First-principles data

| compound | space group | system | theory | computed lowest direct bandgap [eV] | observed |
|---|---|---|---|---|---|
| Be2PbSiP4 | I-4 | on the lattice of Be2GeSiP4 | HSE06 | 1.228 | - |
| rhombohedral TaBiBa2O6 | - | - | r²SCAN | 2.939 | TaBiBa2O6 (R-3): band gap 3.2 eV (film, 40 nm, optical absorption) |